Formula & Symmetry & experiment & Functional & Remark & Result \\
\hline
CrTlGeSe₃ & #11 & - & r2SCAN+rVV10 & - & b-axis hole effective mass 0.20 m₀; hole effective mass at 2° from the a axis 0.37 m₀; m_h at 2° to the (001) plane normal 6.9 m₀ \\
Ga₄₁V₈ & #148 & - & r2SCAN & - & DOS at E_F 0.26 per eV per atom \\
Sc₅AuSe₄ & #87 & - & r2SCAN & - & 400–700 nm absorption cross section per volume of a sphere in water in the small-particle limit 32 μm²/μm³; 700–1350 nm absorption cross section per volume of a sphere in water in the small-particle limit 7.7 μm²/μm³ \\
Al₃Zn₃Nb₂ & #47 & - & r2SCAN & - & Im ε_inter at ħω = 3 eV 14; Im ε_inter at ħω = 5 eV 14 \\
Al₅FeZr & #123 & - & r2SCAN & - & real part of the dielectric function at 633 nm 4.0; ε″(633 nm) 17 \\
In₂Rh₂Ba & #129 & - & r2SCAN & - & 5p-projected electron count per In site in the occupied bands 2.0; normalized first moment of the occupied In 5p projected density of states about E_F -2.54 eV \\
hP6-tungsten diboride & - & - & r2SCAN & - & DOS at E_F 0.11 per eV per atom \\
PtIr₂W & #40 & - & r2SCAN & - & mean net atomic charge of W from Bader analysis 1.36 e; mean net atomic charge of Ir from Bader analysis -0.42 e; mean net atomic charge of Pt from Bader analysis -0.52 e \\
PuCuSrS₃ & #63 & - & r2SCAN & - & shortest Cu–S bond length 2.32 Å; shortest Pu–S bond length 2.79 Å; shortest Sr–S bond length 3.00 Å \\
La4N2Te2Se & C2/m & - & r2SCAN+rVV10 & - & band gap pressure coefficient -47.9 meV/GPa; theoretical ∂E_g/∂(ln V) 2.51 eV; theoretical a_V (lowest direct gap) 2.51 eV; bulk modulus 52.5 GPa \\
Ru₄MnCr & #38 & - & r2SCAN & - & 3d-projected electron count per Cr site in the occupied bands 4.9; normalized first moment of the occupied Cr 3d projected density of states about E_F -2.17 eV; 3d-projected electron count per Mn site in the occupied bands 5.6; normalized first moment of the occupied Mn 3d projected density of states about E_F -2.97 eV; 4d-projected electron count per Ru site in the occupied bands 7.3; normalized first moment of the occupied Ru 4d projected density of states about E_F -3.08 eV \\
C₁₄H₂₆CoO₆ & #2 & - & r2SCAN+rVV10 & - & compression modulus 13 GPa \\
Co₃S₈ & #148 & - & r2SCAN & - & elastic constant C11 178 GPa; elastic constant C12 68.3 GPa; elastic constant C13 53.4 GPa; elastic constant C33 199 GPa; elastic constant C44 78.5 GPa; elastic constant C14 -0.4 GPa \\
Au₂Nb₃ & #139 & volume 17.34 Å³/atom (diffraction) & r2SCAN & - & average volume per atom 17.5 Å³ per atom \\
MnCa₆N₅ & #193 & - & r2SCAN & - & maximum sphere-projected spin moment 1.63 Bohr magnetons \\
Ca5Sn3 & I4/mcm & - & r2SCAN & - & ΔE_f -0.72 eV per atom \\
hafnium tetrafluoride & #141 & - & r2SCAN & - & electron effective mass in the ab plane 9.3 m₀; c-axis electron effective mass 12 m₀ \\
GaZn₄Cu₃La₂ & #115 & - & r2SCAN & - & ⟨V_Bader⟩(La) 22.5 Å3; ⟨V_Bader⟩(Cu) 17.5 Å3; ⟨V_Bader⟩(Zn) 17.1 Å3; ⟨V_Bader⟩(Ga) 19.1 Å3 \\
C₉H₇AgN₂ & #4 & - & r2SCAN+rVV10 & - & B/G ratio 2.07; compressional wave velocity 3.11 km s⁻¹; transverse acoustic velocity 1.69 km s⁻¹; average acoustic velocity 1.88 km s⁻¹; T_D 257 K; glass limit of κ_lat 0.76 W/m·K \\
DyCu6O8Cl & Fm-3m & - & r2SCAN & 4f levels left out & net non-4f magnetic moment 2 μB per formula unit; μ₀M (excl. 4f moments) 0.12 T; degree of spin polarisation at the Fermi energy in per cent (4f moments omitted) 97 \\
VAlAsO₆ & #102 & - & r2SCAN+U & - & average volume per atom 9.2 Å³ per atom \\
NaMgF3 & Pnma & - & r2SCAN shifted to the HSE06 gap & - & absorption threshold for vertical transitions at α = 1 μm⁻¹ 9.48 eV; theoretical optical absorption onset relative to E_g 0.07 eV; absorption threshold for vertical transitions at α = 10 μm⁻¹ 9.82 eV; direct optical absorption coefficient α at λ = 589 nm 0.00 per μm; theoretical maximum power conversion efficiency of a 0.5 μm thick solar cell from direct absorption 0.0 % \\
Fe₂NbSc & #225 & - & r2SCAN & - & shortest Nb–Fe bond length 2.68 Å; shortest Sc–Fe bond length 2.68 Å \\
Sn₄CuFeSr₂ & #38 & - & r2SCAN & - & maximum sphere-projected spin moment 2.78 Bohr magnetons \\